Simulation summary

formula & symmetry & system & experiment & method & remark & result \\
\hline
Cs$_2$Te$_3$ & Immm, #71 & neutral tellurium vacancy defect (4-fold site), 35-atom cell & - & mTASK & doubtful: the moment doesn't fit the electron count, so bands are partly filled on this k-mesh & computed widest DOS gap near the Fermi level E$_F$ 1.961 eV; computed ε(lowest unoccupied) − ε(highest occupied) 0.000 eV \\
Cs$_2$AuMnBr$_6$ & I4/mmm, #139 & neutral interstitial cesium, 30-atom cell & - & HSE & - & computed widest DOS gap near the Fermi level E$_F$ 1.686 eV; computed ε(lowest unoccupied) − ε(highest occupied) 0.000 eV; net spin magnetic moment per cell 13 Bohr magnetons; highest spin moment of any atom 4.367 Bohr magnetons \\
Mg$_3$V$_2$O$_8$ & Cmce, #64 & tellurium at the magnesium position (site 2 of 2), 1 in 6 & undoped Mg3V2O8 (Cmce): optical gap 3.85 eV (fundamental absorption boundary, optical absorption) & DD-RSH-CAM & doubtful & computed widest DOS gap near the Fermi level E$_F$ 3.822 eV; computed ε(lowest unoccupied) − ε(highest occupied) 3.822 eV \\
Al$_2$B$_3$N$_5$ & I$\bar{4}$m2, #119 & gallium at the boron position (site 2 of 2), 6.67% Ga & - & SCAN & - & computed widest DOS gap near the Fermi level E$_F$ 3.103 eV; computed ε(lowest unoccupied) − ε(highest occupied) 3.103 eV \\
YAlGe$_2$O$_7$ & C2, #5 & - & - & HSE & - & computed widest DOS gap near the Fermi level E$_F$ 5.610 eV; computed ε(lowest unoccupied) − ε(highest occupied) 5.610 eV \\
monoclinic CaGe$_2$O$_5$ & - & platinum at the calcium position, 1 in 4 & - & TASK & - & computed widest DOS gap near the Fermi level E$_F$ 1.920 eV; computed ε(lowest unoccupied) − ε(highest occupied) 1.920 eV \\
Hf$_2$ZrS$_4$Se$_2$ & - & neutral sulfur vacancy defect (site 3 of 4) in a sheet, 27-atom cell & - & HSE12 & - & computed widest DOS gap near the Fermi level E$_F$ 1.603 eV; highest spin moment of any atom 0.191 Bohr magnetons \\
ordered AgAlSe$_{1.5}$Te$_{0.5}$ & C2, #5 & sulfur at the tellurium position, 1 in 4 & - & HSE & - & computed widest DOS gap near the Fermi level E$_F$ 2.252 eV; computed ε(lowest unoccupied) − ε(highest occupied) 2.252 eV \\
KNaCuAs & P2$_1$/m, #11 & silver at the copper position, 1 in 8 & - & HSE & - & computed widest DOS gap near the Fermi level E$_F$ 1.508 eV; computed ε(lowest unoccupied) − ε(highest occupied) 1.508 eV \\
α-H2O4U & - & nitrogen replacing oxygen (NO) (2-fold site), on 1 of 24 sublattice sites & - & BEEF-vdW & - & computed widest DOS gap near the Fermi level E$_F$ 1.296 eV; computed ε(lowest unoccupied) − ε(highest occupied) 0.318 eV \\
Li2ThTl2S4 & C2/m & - & - & HSE & - & computed widest DOS gap near the Fermi level E$_F$ 2.629 eV; computed ε(lowest unoccupied) − ε(highest occupied) 2.629 eV \\
Cu$_2$FeSiS$_4$ & Pmn2$_1$, #31 & - & ordered moment 2.9 μB (for Fe, 2 K, neutron powder diffraction) & HSE & - & computed widest DOS gap near the Fermi level E$_F$ 2.132 eV; computed ε(lowest unoccupied) − ε(highest occupied) 2.132 eV; highest spin moment of any atom 3.483 Bohr magnetons \\
Li$_2$SrTa$_2$O$_7$ & I4/mmm, #139 & - & band gap 3.9 eV (powder, diffuse reflectance) & HSE & - & computed widest DOS gap near the Fermi level E$_F$ 3.631 eV; computed ε(lowest unoccupied) − ε(highest occupied) 3.631 eV \\
ordered In$_{0.5}$Ga$_{0.375}$Al$_{0.125}$Sb & Pm, #6 & neutral antisite indium on the gallium sublattice (site 2 of 3), 32-atom cell & - & HSE & - & computed widest DOS gap near the Fermi level E$_F$ 0.463 eV; computed ε(lowest unoccupied) − ε(highest occupied) 0.463 eV \\
chalcopyrite AgGaS$_2$ & - & - & band gap 2.65 eV & DD-RSH-CAM & - & computed widest DOS gap near the Fermi level E$_F$ 2.716 eV; computed ε(lowest unoccupied) − ε(highest occupied) 2.716 eV \\
Cd3Zn4Se7 & R3 & In substituting for Cd, 1 in 6 & - & r²SCAN & - & computed widest DOS gap near the Fermi level E$_F$ 1.205 eV; computed ε(lowest unoccupied) − ε(highest occupied) 0.000 eV \\
Cd4Zn2Se5Te & Cm & neutral Zn vacancy (next to 2 Se and 2 Te), 36-atom cell & - & HSE & - & computed widest DOS gap near the Fermi level E$_F$ 0.872 eV; computed ε(lowest unoccupied) − ε(highest occupied) 0.000 eV; highest spin moment of any atom 0.439 Bohr magnetons \\
CuBC$_4$N$_4$ & P$\bar{4}$3m, #215 & iridium at the copper position, 1 in 4 & - & DD-RSH-CAM & - & computed widest DOS gap near the Fermi level E$_F$ 5.574 eV; computed ε(lowest unoccupied) − ε(highest occupied) 5.574 eV \\
ordered Cd$_{0.25}$Zn$_{0.75}$S$_{0.5}$Te$_{0.5}$ & Pm, #6 & neutral interstitial cadmium, 32-atom cell & - & revM06 & - & computed widest DOS gap near the Fermi level E$_F$ 2.400 eV; computed ε(lowest unoccupied) − ε(highest occupied) 2.400 eV \\
Al$_7$P$_6$Sb & R3, #146 & neutral antisite phosphorus on the antimony sublattice, 56-atom cell & - & MS2 & - & computed widest DOS gap near the Fermi level E$_F$ 1.838 eV; computed ε(lowest unoccupied) − ε(highest occupied) 1.838 eV \\
BaCu$_2$O$_4$ & I4$_1$/a, #88 & - & - & DD-r2SCANH & - & computed widest DOS gap near the Fermi level E$_F$ 1.756 eV; computed ε(lowest unoccupied) − ε(highest occupied) 1.756 eV \\
In$_3$GaAl$_2$P$_6$ & Pm, #6 & neutral phosphorus vacancy defect (site 6 of 6), 24-atom cell & - & r²SCAN & - & computed widest DOS gap near the Fermi level E$_F$ 0.319 eV; computed ε(lowest unoccupied) − ε(highest occupied) 0.000 eV \\
palmierite-type Ba$_3$Nb$_2$O$_8$ & - & - & - & DSH & - & computed widest DOS gap near the Fermi level E$_F$ 7.652 eV; computed ε(lowest unoccupied) − ε(highest occupied) 7.652 eV \\
ordered ZnS$_{0.2}$Se$_{0.4}$Te$_{0.4}$ & Cm, #8 & neutral interstitial tellurium, 30-atom cell & - & LDA & - & computed widest DOS gap near the Fermi level E$_F$ 0.938 eV; computed ε(lowest unoccupied) − ε(highest occupied) 0.938 eV \\
BeZnSe2 & Pmc21 & - & - & DD-r2SCANH & - & computed widest DOS gap near the Fermi level E$_F$ 3.942 eV; computed ε(lowest unoccupied) − ε(highest occupied) 3.942 eV \\
Hg2Zn3S4Se & Cm & P substituting for S (site 3 of 4), 1 in 20 & - & LDA & - & computed widest DOS gap near the Fermi level E$_F$ 0.412 eV; computed ε(lowest unoccupied) − ε(highest occupied) 0.000 eV \\
Ag$_2$HgI$_4$ & I$\bar{4}$2m, #121 & cadmium at the mercury position, 1 in 8 & Ag2HgI4 (I-4): band gap 2.45 eV (nanostructure, diffuse reflectance) & r²SCAN & - & computed widest DOS gap near the Fermi level E$_F$ 1.602 eV; computed ε(lowest unoccupied) − ε(highest occupied) 1.602 eV \\
CdAl$_4$P$_4$Se & R3m, #160 & neutral phosphorus vacancy defect (site 2 of 4), 40-atom cell & - & HSE & doubtful & computed widest DOS gap near the Fermi level E$_F$ 0.831 eV; net spin magnetic moment per cell 0.500 Bohr magnetons; highest spin moment of any atom 0.051 Bohr magnetons \\
Mg3VO4 & Pm-3m & Mo substituting for V, 1 in 4 & - & GGA-PBEsol & - & computed widest DOS gap near the Fermi level E$_F$ 0.361 eV; computed ε(lowest unoccupied) − ε(highest occupied) 0.000 eV \\
Al$_7$P$_4$Sb$_3$ & R3, #146 & - & - & HSE & - & computed widest DOS gap near the Fermi level E$_F$ 1.878 eV; computed ε(lowest unoccupied) − ε(highest occupied) 1.878 eV \\
ZrVO$_4$ & C2/m, #12 & neutral zirconium vacancy defect, 36-atom cell & - & GGA-PBEsol & doubtful & computed widest DOS gap near the Fermi level E$_F$ 1.990 eV \\
CaGeO$_3$ perovskite & Pnma, #62 & hydrogen at the oxygen position (5-fold site), 8.33% H & - & HSE & - & computed widest DOS gap near the Fermi level E$_F$ 3.091 eV; computed ε(lowest unoccupied) − ε(highest occupied) 0.000 eV \\